Ag2PdP2O7 (C2/c): theory against experiment

Volume: calculated: PBE 14.44 Å³/atom; r²SCAN+rVV10 13.17 Å³/atom; r2SCAN 13.86 Å³/atom; PET-OMat-S (machine-learned potential) 14.51 Å³/atom | experiment: 13.71 Å³/atom (293 K, diffraction)